Computed values

Formula  Symmetry  Case  Method  Calculated band gap E$_{g}$ [eV]  lab value
Cu2CdO4  I41/amd  -  LDA  0.33  -
tetragonal SrGeCl$_{4}$  P4/nmm, No. 129  -  LDA  2.90  -
orthorhombic SiO$_{2}$  Ima2, No. 46  (001) in-plane biaxial strain of -2.4%  revPBE+D3(BJ)  5.81  unstrained SiO2 (amorphous): band gap 8.9 eV (approximate)
hexagonal Ti$_{6}$GaPb  P-6m2, No. 187  at 2 gigapascals  PBE  0.00  -
A15 Nb$_{3}$Ge  Pm-3n, No. 223  (110) in-plane biaxial strain of +1%  RPBE  0.00  unstrained Nb3Ge (Pm-3n): band gap 0 eV (a metal, no gap)
orthorhombic NbV$_{2}$Si$_{6}$  C222, No. 21  at 6 gigapascals  LDA  0.00  -
orthorhombic TiWO$_{5}$  Pmn2$_{1}$, No. 31  (001) in-plane biaxial strain of +0.5%  PBE  1.31  -
tetragonal WS$_{3}$  P4/ncc, No. 130  -  PBE0@PBE  2.03  -
tetragonal ZrO$_{2}$  -  shear strain of +1.12% between the [110] and [001] directions  HSE06@PBE  6.10  unstrained ZrO2 (tetragonal, P42/nmc): band gap 5.8 eV
AlB3N4  Pm  -  GW (G₀W₀@PBE)  4.13  -
cubic BaSrHfZrO$_{6}$  F-43m, No. 216  -  PBE  3.45  -
monoclinic HfZrO$_{4}$  Pc, No. 7  (001) in-plane biaxial strain of -1.6%  HSE06@PBE  6.04  -